Formula & Space group & Case & expt. & Method & Remark & Result \\
\hline
CsAlO₂ (cesium aluminate) & Fd-3m, No. 227 & - & - & LAK & - & calculated width of the largest electronic gap close to EF 5.282 eV; calculated occupied-unoccupied gap 5.282 eV \\
SbNiO₃ & R3, No. 146 & neutral Sb vacancy (V_Sb) (site 2 of 2), supercell of 40 atoms & - & HSE & - & calculated width of the largest electronic gap close to EF 1.964 eV; calculated occupied-unoccupied gap 0.000 eV \\
8H-ZnS & P63mc & Se substituting for S (site 2 of 4), 1 in 24 & undoped ZnS (8H, P63mc): band gap = 3.83 eV & optB88-vdW & - & calculated width of the largest electronic gap close to EF 2.320 eV; calculated occupied-unoccupied gap 2.320 eV \\
ordered In₀.₆Al₀.₄P₀.₄As₀.₆ & Cm, No. 8 & neutral antisite Al on the In sublattice (Al_In) (next to 4 As), supercell of 30 atoms & - & GGA-PBEsol & - & calculated width of the largest electronic gap close to EF 0.318 eV; calculated occupied-unoccupied gap 0.318 eV \\
ordered Zr₀.₇₅Hf₀.₂₅O₂ & Pmm2, No. 25 & neutral O vacancy (V_O) (site 5 of 6), supercell of 24 atoms & - & GGA-PBEsol & - & calculated width of the largest electronic gap close to EF 2.501 eV; calculated occupied-unoccupied gap 0.954 eV \\
GaAl₂P₃ & P3m1, No. 156 & Ge substitutional on Ga (Ge_Ga), x_Ge = 11.1% & - & DFT-LDA & - & calculated width of the largest electronic gap close to EF 1.414 eV; calculated occupied-unoccupied gap 0.000 eV \\
K₅SnAs₃ & P2₁/c, No. 14 & neutral As vacancy (V_As) (6-fold site), supercell of 36 atoms & - & HSE & doubtful & calculated width of the largest electronic gap close to EF 0.500 eV \\
SrCaAsI & Pmm2, No. 25 & neutral Ca vacancy (V_Ca), supercell of 32 atoms & - & PBE0@PBE & - & calculated width of the largest electronic gap close to EF 2.151 eV; calculated occupied-unoccupied gap 2.151 eV \\
MgZnO2 & P-4m2 & neutral O interstitial, 32-atom cell & MgZnO2 (alloy, P63mc): band gap = 4.5 eV (film) & HSE06@PBE & - & calculated width of the largest electronic gap close to EF 3.551 eV; calculated occupied-unoccupied gap 3.551 eV \\
ZnSnO₃ (zinc metastannate) & R3c, No. 161 & - & band gap = 3.4 eV & PBE+D3(BJ) & - & calculated width of the largest electronic gap close to EF 0.960 eV; calculated occupied-unoccupied gap 0.960 eV \\
Mg₂ZnO₃ & P-3m1, No. 164 & - & - & HSE06@PBE & - & calculated width of the largest electronic gap close to EF 4.985 eV; calculated occupied-unoccupied gap 4.985 eV \\
ordered Zr₀.₅Ti₀.₅O₂ & Pmma, No. 51 & neutral native O interstitial (Oᵢ), supercell of 48 atoms & undoped Zr0.5Ti0.5O2 (alloy, Pbcn): band gap = 3.65 eV (diffuse reflectance at room temperature) & r2SCAN+D3(BJ) & - & calculated width of the largest electronic gap close to EF 1.304 eV; calculated occupied-unoccupied gap 0.703 eV \\
Ba3NiTa2O9 & P-3m1 & - & - & r2SCANh & - & calculated width of the largest electronic gap close to EF 4.355 eV; calculated occupied-unoccupied gap 4.355 eV; maximum atom-resolved spin moment 1.734 μ_B \\
SrTaNO2 & C2/m & neutral Ta vacancy (site 2 of 3), 40-atom cell & undoped SrTaNO2 (perovskite, I4/mcm): band gap = 2.2 eV & GGA-PBEsol & doubtful & calculated width of the largest electronic gap close to EF 0.969 eV \\
AlB4P5 & Cm & - & - & PW91 & - & calculated width of the largest electronic gap close to EF 0.636 eV; calculated occupied-unoccupied gap 0.636 eV \\
ordered CsNaTe₀.₅S₀.₅ & P4mm, No. 99 & - & - & HSE06@PBE & - & calculated width of the largest electronic gap close to EF 2.815 eV; calculated occupied-unoccupied gap 2.815 eV \\